Computed values

Q: What does LDA give for Sr2GeS3 in C2/c?
A: The mean atomic volume is 24.0 Å3/atom.

Q: What does SevenNet-0+D3(BJ) (machine-learned potential) give for MgHg4S5 in P63mc?
A: The mean atomic volume is 25.3 Å3/atom.

Experimentally, NbCr2 (Fd-3m) at ambient pressure has a volume of 14.13 Å³/atom (diffraction).
Q: What does PET-OMAD-S (machine-learned potential) give for cubic Laves phase NbCr2 (at p = 4.5 GPa)?
A: The mean atomic volume is 13.2 Å3/atom.

Task: estimate the rVV10 result for Ba2ScFeO6 in P4/mmm (moments aligned in the same direction).
Answer: mean atomic volume 13.4 Å3/atom

Q: What does vdW-DF2 give for BaMn2Ge2 in I4/mmm (spins ferromagnetic)?
A: The mean atomic volume is 23.3 Å3/atom.

Task: estimate the r²SCAN result for W3Nb3Pt2 in Pmm2.
Answer: mean atomic volume 16.4 Å3/atom

Q: What does BEEF-vdW give for Pd4Ni in R-3m (spins alternating (11-20) planes)?
A: The mean atomic volume is 15.0 Å3/atom.

Task: estimate the r²SCAN result for Ag2Cu3Al5 in Cm (biaxial ε∥ = -0.8%, (100) plane).
Answer: mean atomic volume 15.0 Å3/atom

Task: estimate the MACE-MPA-0+D3(BJ) (machine-learned potential) result for Ag4CuAuNb2Te8 in I-4m2 (at p = 3 GPa).
Answer: mean atomic volume 26.9 Å3/atom

In the lab, unstrained Co2C (Pnnm) shows a volume of 9.38 Å³/atom (diffraction).
Task: estimate the GGA-PBEsol result for Co2C in Pnnm (+0.8% uniaxial strain along [001]).
Answer: mean atomic volume 8.9 Å3/atom

Task: estimate the GGA-PBEsol result for ordered GeS0.375Se0.5Te0.125 in P4/mmm.
Answer: mean atomic volume 21.2 Å3/atom

In experiments on unstrained Fe3Pt (Pm-3m), the volume is 14.49 Å³/atom (diffraction).
Task: estimate the r²SCAN result for L12-ordered Fe3Pt (ε_[110] = +3%, uniaxial).
Answer: mean atomic volume 13.0 Å3/atom

Q: What does MACE-MPA-0 (machine-learned potential) give for Ba3Lu2Se6 in I4/mmm?
A: The mean atomic volume is 33.6 Å3/atom.

Q: What does r²SCAN give for Nb6CuP2 in P-62m?
A: The mean atomic volume is 16.0 Å3/atom.

Task: estimate the HISS result for CaLaAg2Pb2 in P-3m1.
Answer: mean atomic volume 26.9 Å3/atom

As measured, Cu (Fm-3m) has a volume of 11.60 Å³/atom (diffraction).
Task: estimate the MACE-MPA-0 (machine-learned potential) result for Cu in Fm-3m.
Answer: mean atomic volume 12.1 Å3/atom

Q: What does GGA-PBEsol give for CaSnCd2O4 in Aem2?
A: The mean atomic volume is 14.0 Å3/atom.

Q: What does WC give for dimanganese nitride in P-31m (moments aligned in the same direction)?
A: The mean atomic volume is 9.5 Å3/atom.

Task: estimate the r²SCAN result for Na2TaBiS6 in R-3.
Answer: mean atomic volume 23.1 Å3/atom

Task: estimate the MACE-MPA-0 (machine-learned potential) result for Sc5AsSe4 in Immm.
Answer: mean atomic volume 20.4 Å3/atom

Experimentally, P (Cmce) at ambient pressure has a volume of 19.03 Å³/atom (293 K, diffraction).
Q: What does LDA give for elemental phosphorus in Pa-3 (at p = 4.5 GPa)?
A: The mean atomic volume is 13.6 Å3/atom.

Q: What does GGA-PBEsol give for ordered RbMo0.5W0.5Cl6 in R-3m (biaxial ε∥ = +3%, (0001) plane)?
A: The mean atomic volume is 28.7 Å3/atom.

Task: estimate the GGA-PBEsol result for La2CuAu3Pb4 in P-4m2.
Answer: mean atomic volume 25.0 Å3/atom

Task: estimate the MACE-MPA-0 (machine-learned potential) result for ordered TiV3Si0.5Ge1.5 in C2.
Answer: mean atomic volume 14.4 Å3/atom